How well do first-principles methods describe C4H14F5InN2 (Ibam)?

Volume
- calculated, r²SCAN+rVV10: 8.31 Å³/atom
- measured: 8.58 Å³/atom (150 K, diffraction)